DFT results

We ran DFT-PBEsol on FeRh2In [Fm-3m] and found that its net magnetization is 1.06 Bohr magnetons per atom. When face-centered cubic palladium (+3.6% strain applied along the [110] axis) is calculated with DFT-r2SCAN, the cell volume per atom is 15.0 A^3/atom. In experiments on unstrained Pd (Fm-3m), the volume is 14.71 Å³/atom (diffraction). We ran N12 on Cu2ScGaSe4 [I-42m] and found that its formation energy per atom is -0.65 eV/atom. We ran DFT-r2SCAN on NiAuCu2 [R3m] and found that its net magnetization is 0.10 Bohr magnetons per atom.